Computed values

Within SevenNet-l3i5 (machine-learned potential), ZrTiO4 (P21/m) is found to have a heat of formation of -3.13 eV atom⁻¹. In experiments on ZrTiO4 (orthorhombic alpha-PbO2 type, disordered, Pbcn), the formation enthalpy is -2015 kJ/mol, or -3.481 eV/atom (powder, 298 K, oxide-melt solution calorimetry with tabulated oxide enthalpies).
RbRu2O6 (Fd-3m) was studied in PET-OMat-S (machine-learned potential), where its V/N equals 14.6 A^3/atom.
ScCu2InO4 (C2/m) (-3% biaxial strain in the (010) plane) was studied in LDA+U (remark: doubtful), where its harmonic mean of the directional hole effective masses equals 2.032 m0.
Within DFT (LDA), Si3N2O3 (Cmc2_1) (in the Ge3N2O3 lattice) (remark: doubtful) is found to have a harmonic mean of the directional hole effective masses of 1.026 m0.
MgCdTe2 (P3m1) (+1.5% biaxial strain in the (0001) plane) was studied in GW (G0W0@PBEsol), where its computed min. direct gap equals 2.074 eV.
B2 NiGa (Pm-3m) (on the lattice of NiAl) was studied in DFT (PBEsol), where its average DOS within approximately ±0.2 eV of the Fermi level equals 0.423 states/eV per atom, its mean Fermi velocity ⟨vF⟩ equals 7.408 10⁵ m/s, its maximum atom-resolved spin moment equals 0.000 Bohr magnetons, its direction-averaged Drude plasma frequency equals 7.324 eV and its (ρλ)_avg over directions equals 7.028 10⁻¹⁶ Ω m².
SrGa2P2 (P63/mmc) was studied in vdW-DF-C09, where its elastic stiffness constant C44 equals 44.55 GPa, its Poisson's ratio (Hill) equals 0.215, its longitudinal wave velocity of the polycrystalline aggregate equals 5.389 km/s, its polycrystalline transverse sound velocity equals 3.248 km/s and its ΘD (elastic) equals 379.9 K.
CsTlCl3 (Fm-3m) was studied in DFT (PBEsol), where its V/N equals 33.4 A^3/atom.
Within DFT (PBE), HfZr3O8 (P1) (-4.5% equibiaxial strain in (001), other strain components zero) is found to have a mean nearest-neighbor separation of 2.030 angstrom, a minimum distance from Zr to its nearest neighbors of 1.996 angstrom and a distance from zirconium to the furthest atom in its first coordination sphere of 2.240 angstrom.
Within DFT (PBE), TiGeO4 (Pmmm) (-1% uniaxial strain along [100]) is found to have a harmonic mean of the directional hole effective masses of 1.847 m0, a strain energy of 1.294 meV per atom and a stress along the uniaxial loading direction (positive for tension) of -3.914 GPa.
NiAl3 (R-3m) ((0001)-plane biaxial strain: -0.75%) was studied in rSCAN, where its average DOS within approximately ±0.2 eV of the Fermi level equals 0.280 states/eV per atom and its mean Fermi velocity ⟨vF⟩ equals 7.614 10⁵ m/s.
PdSe2 (Pa-3) (initially in the pyrite phase) was studied in rVV10, where its bulk modulus K equals 83 GPa.
NiGe (Pnma) (on the lattice of PdGe) was studied in DFT (r2SCAN), where its average DOS within approximately ±0.2 eV of the Fermi level equals 0.371 states/eV per atom.
Within MACE-MPA-0 (machine-learned potential), HfSi3C4 (P3m1) is found to have a heat of formation of -0.08 eV atom⁻¹.
CoNi4Si10 (R-3m) (pressurized to 6 GPa) was studied in DFT (PBEsol), where its relative volume change equals -3.297 %.
monoclinic AlNbO4 was studied in PW91, where its computed min. direct gap equals 3.982 eV.
Within PBEsol+D3(BJ), In2SeS (P-3m1) ((0001)-plane biaxial strain: +1%) is found to have a harmonic mean of the directional hole effective masses of 0.129 m0, a strain energy of 1.644 meV per atom and a mean biaxial stress (tension positive) of 0.798 GPa.
Within DFT (r2SCAN), Sc4InN5 (C2/m) (-1% biaxial strain in the (001) plane) is found to have a distance from indium to the furthest atom in its first coordination sphere of 2.338 angstrom and an out-of-plane strain ε⊥ for the (001) orientation of 0.609 %.
AgCuCoSn (F-43m) was studied in DFT (PBEsol), where its cell parameter a equals 6.170 angstrom, its mass density equals 9.869 g/cc, its mean nearest-neighbor separation equals 2.672 angstrom, its minimum distance from Ag to its nearest neighbors equals 2.672 angstrom and its distance from silver to the furthest atom in its first coordination sphere equals 2.672 angstrom.
GaSn3 (Fm-3m) was studied in PET-OMat-S (machine-learned potential), where its V/N equals 26.0 A^3/atom.
Within DFT (PBEsol), AgTlI2 (I4/mcm) (+1% biaxial strain in the (001) plane) is found to have a V/N of 32.2 A^3/atom. In the lab, unstrained AgTlI2 (I4/mcm) shows a volume of 33.30 Å³/atom (diffraction).
SrMgTi2O6 (I4mm) was studied in SevenNet-0 (machine-learned potential) (remark: without LO-TO splitting), where its top zone-centre optical mode equals 825 cm-1.
CoCu (P-6m2) was studied in DFT (PBEsol), where its mass density equals 9.237 g/cc, its mean nearest-neighbor separation equals 2.467 angstrom, its cell parameter a equals 2.467 angstrom, its unit-cell edge length c equals 4.179 angstrom and its average distance from the Cu site to its 12 nearest neighbors equals 2.498 angstrom.
Pb2ZnSSe2 (I-4m2) (in the Cd2ZnSSe2 lattice) was studied in DFT (PBE) (remark: doubtful: the gap is so narrow that the bands may be inverted), where its harmonic mean of the directional hole effective masses equals 0.790 m0.
Within SCAN, SnSi2C3 (I-4m2) ((001)-plane biaxial strain: +1.2%) is found to have a computed min. direct gap of 2.032 eV.
Within revPBE, a sheet of TlGaTe2 (-1.5% uniaxial strain in its plane, at right angles to a shortest lattice vector) (remark: doubtful) is found to have an electron affinity (EA) of 3.90 eV.
Within WC, Au2AgIn (Pmm2) is found to have an average DOS within approximately ±0.2 eV of the Fermi level of 0.263 states/eV per atom and a mean Fermi velocity ⟨vF⟩ of 11.54 10⁵ m/s.
Sn2GeSi (Pmm2) ((001)-plane biaxial strain: -1%) was studied in PET-OMat-S (machine-learned potential), where its V/N equals 28.6 A^3/atom.
Within DFT (PBEsol), Mg3Au (P6_3/mmc) (+1.6% equibiaxial strain in (0001), other strain components zero) is found to have a computed band gap of 0.00 eV.
CdAl2SnO6 (P-3m1) was studied in MACE-MPA-0+D3(BJ) (machine-learned potential), where its bulk modulus K equals 120 GPa.
Within DFT (r2SCAN), SnO (F-43m) (remark: doubtful: it includes the strain energy of another functional's geometry) is found to have a heat of formation of -0.76 eV atom⁻¹. In experiments on SnO (romarchite, P4/nmm), the formation enthalpy is -285.8 kJ/mol, or -1.481 eV/atom.
Ni4GeSi (P-6m2) was studied in DFT (PBE), where its cell parameter a equals 3.972 angstrom, its unit-cell edge length c equals 5.048 angstrom, its mass density equals 8.079 g/cc and its mean nearest-neighbor separation equals 2.354 angstrom.